DFT results

| Formula | Symmetry | System | Functional | Remark | Result | expt. |
|---|---|---|---|---|---|---|
| GaNi₂Cu | No. 225 | same cell size and shape as TiNi₂Cu | PBE | - | net magnetization 0.00 μB/atom | - |
| MnI₂ | - | two-dimensional (2D) nanosheet | MACE-MPA-0 (machine-learned potential) | - | lowest Γ-point phonon frequency excluding acoustic modes (imaginary reported as negative) 56.30 1/cm | - |
| chalcopyrite AgGaSe2 | I-42d | - | PBE | without LO-TO splitting | top zone-centre optical mode 225 1/cm | highest zone-centre phonon 252 cm⁻¹ (by infrared spectroscopy) |
| BiPTe | No. 156 | - | PBE+D3(BJ) | - | cell volume per atom 26.8 Å³ per atom | - |
| In₂Hf₂O₇ | No. 12 | pressure: 6 GPa | PBEsol | - | cell volume per atom 12.0 Å³ per atom | - |
| CrMoN2 | P-3m1 | - | rSCAN | doubtful: it includes the strain energy of another functional's geometry | formation energy -0.52 eV per atom | - |
| delta′-Ti₂N | - | ε_biax = +3% in the (001) plane | PBE | - | density of states within about 0.2 eV of the Fermi energy 0.533 states/eV per atom; elastic strain energy 28.34 meV/atom; average in-plane normal stress (+ tensile, − compressive) 11.03 GPa | - |
| MnFe4 | I4/mmm | - | MEAM (force field) | doubtful: it relaxed to a cell whose proportions differ from the given one's by over 8% | cell volume per atom 11.9 Å³ per atom | - |
| PtNi₂ | No. 139 | - | r2SCAN | - | net magnetization 0.59 μB/atom | - |
| B₂PN | No. 115 | - | MACE-MPA-0 (machine-learned potential) | doubtful: it relaxed to a cell whose proportions differ from the given one's by over 8%; without LO-TO splitting | top zone-centre optical mode 607 1/cm | - |
| KTlI₂ | No. 164 | - | PBE | - | elastic modulus C13 9.41 GPa; elastic modulus C33 21.13 GPa; elastic modulus C44 8.30 GPa | - |
| AgCuCl2 | P3m1 | on the lattice of AgCuBr2 | LDA | - | elastic modulus C33 56.51 GPa; elastic modulus C44 8.65 GPa | - |